MgS$_2$Te$_2$Zn$_3$ (P3m1) by DFT-PBE -> lattice constant a 4.171 angstrom, lattice constant c 13.53 angstrom, mass density 4.396 g/cc, avg. NN distance r$_{NN}$ 2.497 angstrom
Ag$_2$O$_2$Zn (P2$_1$/c), +2% biaxial strain in the (100) plane by DFT-PBE -> lattice constant a 8.147 angstrom, b-axis length 5.883 angstrom, lattice constant c 6.358 angstrom, mass density 6.826 g/cc, avg. NN distance r$_{NN}$ 2.072 angstrom, smallest first-neighbour distance of oxygen 1.973 angstrom
HfMo2N3 (C2/m), +2.4% biaxial strain in the (010) plane by DFT-PBEsol -> lattice constant a 12.79 angstrom, b-axis length 2.869 angstrom, lattice constant c 7.745 angstrom, mass density 10.67 g/cc, avg. NN distance r$_{NN}$ 2.200 angstrom, smallest first-neighbour distance of molybdenum 2.185 angstrom
GaIn$_3$Sb$_4$ (R3m), +1.5% uniaxial strain along [0001] by DFT-PBE -> lattice constant a 4.612 angstrom, lattice constant c 91.74 angstrom, mass density 5.313 g/cc, avg. NN distance r$_{NN}$ 2.818 angstrom, smallest first-neighbour distance of indium 2.852 angstrom, longest In–X distance (X = first-shell neighbor) 2.893 angstrom
MnRhNiSn (F-43m), +1% biaxial strain in the (111) plane by DFT-PBEsol -> lattice constant a 6.138 angstrom, mass density 9.631 g/cc, avg. NN distance r$_{NN}$ 2.619 angstrom, smallest first-neighbour distance of nickel 2.610 angstrom, longest Ni–X distance (X = first-shell neighbor) 2.674 angstrom, strain perpendicular to the (111) plane -0.742 %
chalcopyrite copper gallium diselenide, -0.5% uniaxial strain along [001] by DFT-PBEsol -> lattice constant a 5.579 angstrom, lattice constant c 11.02 angstrom, mass density 5.637 g/cc, avg. NN distance r$_{NN}$ 2.393 angstrom, smallest first-neighbour distance of gallium 2.432 angstrom, longest Ga–X distance (X = first-shell neighbor) 2.432 angstrom; vs lab value: unstrained CuGaSe2 (I-42d): a = 5.618 Å; unstrained CuGaSe2 (chalcopyrite, I-42d): density 5.56 g/cm³
O$_6$Sr$_2$TiZr (Pmm2) by DFT-PBEsol -> lattice constant a 4.009 angstrom, b-axis length 7.954 angstrom, lattice constant c 4.106 angstrom, mass density 5.204 g/cc, avg. NN distance r$_{NN}$ 2.079 angstrom
InGaAl2Se6 (R3), +1.2% biaxial strain in the (0001) plane by DFT-PBE -> lattice constant a 6.713 angstrom, lattice constant c 17.73 angstrom, mass density 5.127 g/cc, avg. NN distance r$_{NN}$ 2.600 angstrom, smallest first-neighbour distance of selenium 2.570 angstrom, longest Se–X distance (X = first-shell neighbor) 2.855 angstrom
C$_3$Si$_2$ (R3m) by DFT-PBEsol -> lattice constant a 2.804 angstrom, lattice constant c 41.21 angstrom, mass density 3.275 g/cc, avg. NN distance r$_{NN}$ 1.737 angstrom
Ba$_4$Nb$_2$O$_9$ (P6$_3$/m), +2.4% biaxial strain in the (0001) plane by DFT-PBEsol -> lattice constant a 6.198 angstrom, lattice constant c 16.07 angstrom, mass density 5.461 g/cc, avg. NN distance r$_{NN}$ 2.155 angstrom, smallest first-neighbour distance of oxygen 1.894 angstrom, longest O–X distance (X = first-shell neighbor) 2.163 angstrom
MoSi$_6$W$_2$ (C222), -1% biaxial strain in the (010) plane by DFT-PBEsol -> lattice constant a 4.530 angstrom, b-axis length 7.977 angstrom, lattice constant c 6.527 angstrom, mass density 8.901 g/cc, avg. NN distance r$_{NN}$ 2.532 angstrom, smallest first-neighbour distance of molybdenum 2.541 angstrom
LaLuO3 (P-3m1), at 1.5 GPa by DFT-PBE -> lattice constant a 3.765 angstrom, lattice constant c 11.75 angstrom, mass density 8.334 g/cc, avg. NN distance r$_{NN}$ 2.317 angstrom, smallest first-neighbour distance of lanthanum 2.298 angstrom, longest La–X distance (X = first-shell neighbor) 2.691 angstrom
O$_5$SnW (Pmn2$_1$), -3% biaxial strain in the (001) plane by DFT-PBE -> lattice constant a 3.702 angstrom, b-axis length 3.776 angstrom, lattice constant c 14.19 angstrom, mass density 6.403 g/cc, avg. NN distance r$_{NN}$ 1.886 angstrom, smallest first-neighbour distance of oxygen 1.774 angstrom
layered LiTiO2 (R-3m) by DFT-PBEsol -> lattice constant a 2.878 angstrom, lattice constant c 14.82 angstrom, mass density 4.070 g/cc, avg. NN distance r$_{NN}$ 2.055 angstrom, smallest first-neighbour distance of oxygen 2.040 angstrom, longest O–X distance (X = first-shell neighbor) 2.101 angstrom; vs lab value: LiTiO2 (Fm-3m): density 3.8 g/cm³ (powder, cubic, disordered Li and Ti)
Co$_2$Fe$_5$In$_{12}$ (P$\bar{1}$) by DFT-PBE -> lattice constant a 5.542 angstrom, b-axis length 6.670 angstrom, lattice constant c 9.918 angstrom
In$_2$N$_5$Sc$_2$Y (Immm), +1.6% biaxial strain in the (001) plane by DFT-PBE -> lattice constant a 3.354 angstrom, b-axis length 4.783 angstrom, lattice constant c 16.34 angstrom, mass density 6.063 g/cc, avg. NN distance r$_{NN}$ 2.309 angstrom, smallest first-neighbour distance of nitrogen 2.247 angstrom
CdHgIn2Al2O8 (Pm), -2.4% biaxial strain in the (001) plane by DFT-PBE -> lattice constant a 5.665 angstrom, b-axis length 3.272 angstrom, lattice constant c 9.578 angstrom, mass density 6.915 g/cc, avg. NN distance r$_{NN}$ 2.016 angstrom, smallest first-neighbour distance of indium 2.161 angstrom
MoReS$_4$ (Pm) by r2SCAN+D3(BJ) -> lattice constant a 5.523 angstrom, b-axis length 3.149 angstrom, lattice constant c 6.382 angstrom, mass density 6.410 g/cc, avg. NN distance r$_{NN}$ 2.381 angstrom, lattice angle β of the conventional cell 106.7 °
SeSn$_3$Zr$_5$ (P6$_3$/mcm), -0.8% biaxial strain in the (0001) plane by DFT-PBEsol -> lattice constant a 8.474 angstrom, lattice constant c 6.014 angstrom, mass density 7.915 g/cc, avg. NN distance r$_{NN}$ 2.826 angstrom, smallest first-neighbour distance of zirconium 2.682 angstrom, longest Zr–X distance (X = first-shell neighbor) 3.213 angstrom
Fe2BiAlO6 (R3), +1.5% strain applied along the [0001] axis by DFT-PBEsol -> lattice constant a 5.178 angstrom, lattice constant c 14.06 angstrom, mass density 6.767 g/cc, avg. NN distance r$_{NN}$ 1.965 angstrom, smallest first-neighbour distance of oxygen 1.911 angstrom, longest O–X distance (X = first-shell neighbor) 2.118 angstrom
ZrCo6Ge3Si3 (P-6m2) by DFT (r2SCAN) -> lattice constant a 4.948 angstrom, lattice constant c 7.551 angstrom, mass density 7.747 g/cc, avg. NN distance r$_{NN}$ 2.374 angstrom, smallest first-neighbour distance of zirconium 2.576 angstrom, longest Zr–X distance (X = first-shell neighbor) 3.093 angstrom
PtSe$_4$Sn (P$\bar{3}$m1) by rVV10 -> lattice constant a 3.882 angstrom, lattice constant c 11.14 angstrom, mass density 7.190 g/cc, avg. NN distance r$_{NN}$ 2.679 angstrom
zinc selenide (P4/nmm), +3% biaxial strain in the (001) plane by PBE+D3(BJ) -> lattice constant a 4.195 angstrom, lattice constant c 4.923 angstrom, mass density 5.535 g/cc, avg. NN distance r$_{NN}$ 2.533 angstrom, smallest first-neighbour distance of zinc 2.533 angstrom, longest Zn–X distance (X = first-shell neighbor) 2.533 angstrom; vs lab value: unstrained ZnSe (F-43m): density 5.27 g/cm³ (300 K)
AuCoLaZr (Amm2) by DFT-PBEsol -> lattice constant a 4.407 angstrom, b-axis length 3.698 angstrom, lattice constant c 10.09 angstrom, mass density 9.811 g/cc, avg. NN distance r$_{NN}$ 2.614 angstrom